Computed values

* ZnPtF₆ (R-3, No. 148): vdW-DF-cx volume 12.3 Å³/atom; vs measured: volume = 12.37 Å³/atom (diffraction)
* In₄AlP₄As (Imm2, No. 44): GFN1-xTB (tight binding) bulk modulus 66 GPa
* CuIn2O4 (Fd-3m): HSEsol largest spin moment on one atom 0.612 μB
* MoC (Fm-3m), on the lattice of VC: AM05 density of states within about 0.2 eV of the Fermi level 0.501 states/eV per atom
* low cristobalite (SiO₂), 5 GPa: PBEsol (remark: doubtful) hole mass (harmonic mean over directions) 1.855 m_e
* InLiO (C2/m, No. 12): PBEsol formation energy -1.10 eV/atom
* MgSc4P4O (P-43m): MACE-MPA-0 (machine-learned potential) formation energy -1.18 eV/atom
* CoPd (P-6m2, No. 187): PET-OMat-S (machine-learned potential) formation energy 0.10 eV/atom
* ScTe (P6₃/mmc, No. 194), uniaxial strain ε = +3% along [0001]: LDA volume 23.6 Å³/atom; vs measured: unstrained ScTe (P63/mmc): volume = 24.71 Å³/atom (293 K, diffraction)
* WSiC₂ (P6₃mc, No. 186), -1% (0001) biaxial strain: MACE-MPA-0 (machine-learned potential) energy relative to the unstrained cell 2.431 meV/atom, mean in-plane stress, positive in tension -3.509 GPa
* AgY₃S₃TeSe (P-6, No. 174): PBEsol volume 36.1 Å³/atom
* SrZn₂Ag (P4/mmm, No. 123): PBEsol (remark: without LO-TO splitting) highest zone-center phonon frequency 160 cm-1
* InTe (C2/m, No. 12), biaxially strained by +1.5% in the (001) plane, cell otherwise fixed: PBE+D3(BJ) mean distance to the nearest neighbour 2.908 Å, shortest distance from Te to its first shell of neighbours 2.923 Å, longest distance from Te to its first shell of neighbours 2.952 Å
* GaAsP₂Se₆ (R3, No. 146): vdW-DF-cx hole mass (harmonic mean over directions) 0.529 m_e
* WSnSe₄ (P-6m2, No. 187), -1.2% (0001) biaxial strain: rev-vdW-DF2 theoretical band gap 0.00 eV
* EuGe2-type CaSi₂: PBEsol volume 20.9 Å³/atom; vs measured: volume = 22.25 Å³/atom (diffraction)
* In₄BP₃As₂ (R3m, No. 160): PBEsol density of states within about 0.2 eV of the Fermi level 0.052 states/eV per atom
* ZnSnPbCl6 (P312): r2SCAN formation energy -1.19 eV/atom
* MgZnO₂ (Pmn2₁, No. 31): PET-MAD-S 1.6 (machine-learned potential) (remark: without LO-TO splitting) highest zone-center phonon frequency 627 cm-1
* Zr₂TiSe₆ (P-3m1, No. 164): rev-vdW-DF2 formation energy -1.28 eV/atom
* pyrochlore In₂Ge₂O₇, +1.2% (001) biaxial strain: r2SCAN density 6.856 g/cm³, mean distance to the nearest neighbour 1.958 Å, shortest distance from In to its first shell of neighbours 2.124 Å, longest distance from In to its first shell of neighbours 2.124 Å, strain normal to the (001) plane -0.748 %
* Bi2TiAlO6 (P4/mmm): WC theoretical band gap 0.00 eV
* PdPtNi₆ (Pmm2, No. 25), ISPIN = 1: r2SCAN density of states within about 0.2 eV of the Fermi level 2.690 states/eV per atom
* Heusler MgPd₂In: LDA density of states at the Fermi level 0.368 states/eV per atom, mean Fermi velocity 9.664 10⁵ m/s